First-principles data

We ran DFT (LDA) on WTi5C6 (C2/m) and found that its mean atomic volume is 10 Å3/atom. We ran DFT-PBE on Pt2Si3 (P63/mmc) and found that its mean atomic volume is 16 Å3/atom. We ran DFT-PBEsol on Li4Au2GaAs (Cm) and found that its mean atomic volume is 15 Å3/atom. We ran SevenNet-0 (machine-learned potential) on NaLuO2 (I41/amd) and found that its mean atomic volume is 13 Å3/atom. When ordered Ga0.5Al0.5P (Pmc21) is calculated with PET-MAD-S 1.6 (machine-learned potential), the mean atomic volume is 20 Å3/atom. When CoPtNi (P2/m) is calculated with DFT-PBE, the mean atomic volume is 13 Å3/atom. When AuCu3-type ScIn3 (Pm-3m) is calculated with DFT-PBEsol, the mean atomic volume is 22 Å3/atom. When ScIn3 (Pm-3m) is measured, the volume is 22.18 Å³/atom (diffraction). When GaAl2Sb3 (P3m1) is calculated with DFT-PBEsol, the mean atomic volume is 29 Å3/atom.